Calculated properties

| compound | symmetry | system | functional | remark | result | observed |
|---|---|---|---|---|---|---|
| hexagonal In3Pd2PtTi3 | P-62m | +3.6% axial strain along [0001] at fixed cross-section | GGA-PBEsol | - | mean density of states in a window of roughly ±0.2 eV centred on EF 0.650 states/eV per atom; spin polarization ratio near the Fermi energy 8.03 %; largest on-site spin moment 0.330 μ_B; uniaxial stress (tension positive) 4.332 GPa | - |
| tetragonal Cd2GaLiTe4 | I-42m | - | PBEsol+D3(BJ) | - | cell volume per atom 30 Å³/atom | - |
| stannite Cu2HgS4Sn | - | under biaxial strain of -3% in the (001) plane | N12-SX | - | calculated smallest valence-to-conduction band gap at the same k-point 0.847 eV | unstrained Cu2HgS4Sn (I-42m): band gap 0.83 eV (powder, UV/Vis/NIR diffuse reflectance) |
| rhombohedral MoRu | R-3m | - | r2SCAN+SOC | - | mean density of states in a window of roughly ±0.2 eV centred on EF 0.972 states/eV per atom | - |
| SnO | Pca21 | +3% uniaxial strain along [100] | HSE | doubtful | me* 0.51 mₑ | - |
| tetragonal Hf5WZn2 | I4/mmm | - | PET-OMAD-S (machine-learned potential) | - | E_form 0.0 eV atom⁻¹ | - |
| tetragonal NbO4Ti | I-4m2 | - | r²SCAN | - | lattice parameter a 3.906 Å; lattice constant c 9.758 Å; density 4.569 g/cm³; nearest-neighbor distance averaged over all atoms 1.997 Å | - |
| tetragonal CuS2Y | P-4m2 | - | WC | - | absorption edge at α = 10 μm⁻¹ 2.229 eV; optical reflectivity at a wavelength of 589 nm 32.44 %; n(589 nm) 3.620; imaginary part of the refractive index at 589 nm 0.296; n(193 nm) 1.962; imaginary part of the refractive index at 193 nm 1.845 | - |
| Mg8SSe7 | P3m1 | - | PET-OMat-S (machine-learned potential) | - | E_form -1.3 eV atom⁻¹ | - |
| tetragonal Ba3N6W2 | I4/mmm | - | GGA-PBEsol | - | mean density of states in a window of roughly ±0.4 eV centred on EF 0.141 states/eV per atom | - |
| orthorhombic Cu3O5Sr2 | Cmmm | under biaxial strain of +2% in the (010) plane | r2SCAN+SOC | - | calculated E_gap 0.0 eV | - |
| Föppl-structure LiO | - | - | r²SCAN | - | calculated smallest valence-to-conduction band gap at the same k-point 2.770 eV | optical gap 3.0 eV (powder, 295 K, UV/Vis diffuse reflectance) |
| double perovskite Ba2NbO6Y | - | +1% [111] uniaxial strain | GGA-PBEsol | doubtful | directional harmonic mean hole mass ⟨1/mh*⟩⁻¹ 1.400 mₑ | - |
| AlN2Ti3 MAX phase | - | - | PBEsol+SOC | - | mean density of states in a window of roughly ±0.4 eV centred on EF 0.462 states/eV per atom | - |
| orthorhombic C3H5Cl5NNb | Pna21 | - | r2SCAN+D3(BJ) | - | cell volume per atom 17 Å³/atom | volume 18.20 Å³/atom (293 K, diffraction) |
| AgBC4PN3 | R3m | -2.4% uniaxial strain along [11-20] | PBE0-1/3 | - | calculated E_gap 6.4 eV | - |